Simulation summary

orthorhombic Cu3VTe2Se2 (Cmm2, No. 35) by r²SCAN+rVV10 -> net spin moment 0.00 μB/atom
cubic Mg3CdSe4 (P-43m, No. 215) by G0W0 with spin-orbit coupling -> calculated VBM–CBM gap 3.62 eV
orthorhombic CuGaTeS (I2_12_12_1, No. 24) by HSEsol (remark: without LO-TO splitting) -> ω_max(Γ) 323 cm-1
monoclinic Y6As5S (C2/m, No. 12) by r2SCAN -> cell volume per atom 24.1 A^3/atom
orthorhombic MnFe6Ga6 (Immm, No. 71) by r²SCAN+DMFT at 600 K with a fixed double counting, paramagnetic, with an assumed rate for phonons -> dc resistivity ρ at T = 600 K (DMFT) 163 μΩ-cm, paramagnetic DMFT Seebeck coefficient at 600 K 3 uV/K
(0 0 1)-oriented orthorhombic KHo2CuSe4 surface (Cmcm, No. 63) by r2SCAN -> surface formation energy 0.47 J m⁻²
tetragonal Ti4WIr3 (I4/mmm, No. 139) by Eliashberg theory (on r²SCAN's linear response, with PBEsol's spin-orbit correction) -> Sommerfeld coefficient γ (r2SCAN, SOC-corrected where applicable) 16.00 mJ/(mol K²), anisotropic Migdal–Eliashberg critical temperature T_c (r²SCAN, SOC-corrected where applicable) 1.0 K, λ 0.48, r2SCAN-based isotropic Migdal–Eliashberg critical temperature corrected for spin-orbit interaction where applicable 0.8 K, clean-limit London penetration depth (r2SCAN, with any spin-orbit correction) 68 nm, intrinsic coherence length ξ_0 (r²SCAN, SOC-corrected where applicable) 422 nm
cubic Tb3Al (Pm-3m, No. 221) by r2SCAN -> shear modulus of elasticity 35 GPa, Young's modulus 86 GPa
hexagonal ZnWN2 (P6_3/mmc, No. 194) by HSE06 -> smallest vertical energy difference, up to 5 eV, between the electron band and the next band near the conduction band edge in HSE06 1.30 eV
normal spinel magnesium indium sulfide by r²SCAN+rVV10 -> E_f -1.06 eV/atom
(1 1 1)-oriented tetragonal HoSe2 surface (P4/nmm, No. 129) by r²SCAN+rVV10 -> surface formation energy 0.63 J m⁻²
(1 1 0)-oriented orthorhombic Ti3Sn7O20 surface (Cmmm, No. 65) by r2SCAN -> surface formation energy 1.27 J m⁻²
tetragonal HfTe4 (P4/mcc, No. 124) by r2SCAN -> density 7.09 g/cc, energy relative to competing phases 32 meV/atom, cohesion energy 3.68 eV/atom, DOS at the Fermi level 0.15 per eV per atom
tetragonal Ba2CuScO4 (P4/mmm, No. 123) by r²SCAN, on the structure from r²SCAN -> ion-clamped dielectric constant from the r2SCAN meta-GGA 4.45
triclinic barium pyrovanadate (P-1, No. 2) by r2SCAN -> E_f -3.05 eV/atom
AgV3O8 (P21/m) by DD-r²SCANH with spin-orbit coupling -> calculated VBM–CBM gap 2.01 eV
cubic Ta2WRe (Fm-3m, No. 225) by r2SCAN -> cell volume per atom 16.5 A^3/atom
Bi2Ga4O9 (P21212) by r2SCAN (remark: without LO-TO splitting) -> ω_max(Γ) 844 cm-1; vs measured: Bi2Ga4O9 (Pbam): highest zone-centre phonon = 851 cm⁻¹ (powder, FTIR absorption peak)
zircon-type ScAsO4 (I41/amd) by ensemble Monte Carlo (on r²SCAN's valleys corrected by HSE06) -> average electron velocity over the first 50 nm at 300 kV/cm 1.03 10⁷ cm/s, electron drift velocity under an applied field of 300 kV/cm 1.05 10⁷ cm/s
hexagonal BaGeSi3O9 (P-6c2, No. 188) by r2SCAN -> BTE-calculated LTC along the a axis at 300 K using r2SCAN 3.18 W/m-K, lattice thermal conductivity along the b axis at 300 K (BTE, r2SCAN) 3.18 W/m-K, κ_L along c at 300 K (r2SCAN-BTE) 6.72 W/m-K, thermal-conductivity-weighted median phonon mean free path at 300 K from r2SCAN BTE calculations 13.0 nm, isotopically pure average lattice thermal conductivity at 300 K (r2SCAN, BTE) 4.45 W/m-K, four-phonon contribution to the total scattering rate of heat-carrying phonons at 300 K (BTE, r2SCAN) 7.0 %
monoclinic sulfur trioxide (P2_1/c, No. 14) by r²SCAN+rVV10 -> BTE-calculated LTC along the a axis at 300 K using r2SCAN 0.96 W/m-K, lattice thermal conductivity along the b axis at 300 K (BTE, r2SCAN) 5.22 W/m-K, κ_L along c at 300 K (r2SCAN-BTE) 0.93 W/m-K, thermal-conductivity-weighted median phonon mean free path at 300 K from r2SCAN BTE calculations 4.5 nm, isotopically pure average lattice thermal conductivity at 300 K (r2SCAN, BTE) 2.39 W/m-K, four-phonon contribution to the total scattering rate of heat-carrying phonons at 300 K (BTE, r2SCAN) 27.7 %
BaSc2Si3O10 (P21/m) by HSE06 -> calculated VBM–CBM gap 6.84 eV
Co5Ru (Amm2) by PBEsol -> mean spin polarization of the phonon-limited electrical conductivity 7 %, largest phonon-limited transport spin polarisation along any direction 38 %, magnitude of the mean phonon-limited current spin polarization 7 %, minimum eigenvalue of the electron-phonon resistivity tensor ρ_e-ph at 300 K 16.65 μΩ-cm
orthorhombic Ca2NbO4 (Pbam, No. 55) by HSE06 -> maximum atomic magnetic moment μ_max 0.43 μ_B, magnetization 0.00 T, energy of the lowest non-ferromagnetic order relative to the ferromagnetic state -24 meV per magnetic atom
cubic AlNb3N4 (Pm-3m, No. 221) by r²SCAN, for the best-conducting or the mean polarisation (remark: above a zero of ε1 at 3.52 eV that is too damped to count) -> lowest plasmon excitation energy (polarization-averaged or polarized along the best-conducting direction) 15.21 eV
Y4SbSe3 (I4/mmm) by PBEsol -> density 6.04 g/cc, energy relative to competing phases 19 meV/atom, DOS at the Fermi level 0.46 per eV per atom
Cu2ZnSiTe2Se2 (P1) by r2SCAN -> E_f -0.35 eV/atom
orthorhombic vanadium monoxide (Pmmn, No. 59) by r²SCAN+U with independent particles and r²SCAN+U's gap -> polarization anisotropy of the absorption onset 0.19 eV, high-frequency dielectric constant ε_∞ in the independent-particle approximation 5.81, abs. coeff. (589 nm) 0.00 per μm, maximum theoretical power conversion efficiency (PCE) of a solar absorber layer 50 nm thick 1.7 %
SiTeS (P21/c) by Boltzmann equation in r²SCAN+rVV10 -> off-diagonal fraction κ_OD/κ_L at 300 K (BTE, r2SCAN) 2.98 %, lattice thermal conductivity anisotropy ratio κ_max/κ_min at 300 K (BTE, r2SCAN) 4.08, vdW-corrected r2SCAN phonon thermal conductivity κ_ph in the direction of poorest heat conduction at 300 K 0.79 W/m-K, mode-averaged phonon linewidth normalized by frequency at 300 K in r2SCAN with van der Waals corrections 1.3 %, lattice thermal conductivity (κ_xx + κ_yy + κ_zz)/3 at 300 K (r2SCAN, BTE) 1.90 W/m-K
L-Mg2NF by phonons at Γ and the response to a field (r²SCAN+rVV10) -> static relative permittivity supplied to AMSET 10.0, effective polar phonon energy 68 meV
monoclinic Sn4TeS3 (Pm, No. 6) by HSE06 -> calculated E_g^dir 1.22 eV
melilite-type barium magnesium disilicate by DD-RSH-CAM with spin-orbit coupling -> calculated VBM–CBM gap 8.52 eV; vs measured: Ba2MgSi2O7 (phase not stated): band gap = 7.44 eV (approximate, host of Eu-doped phosphor, photoluminescence excitation)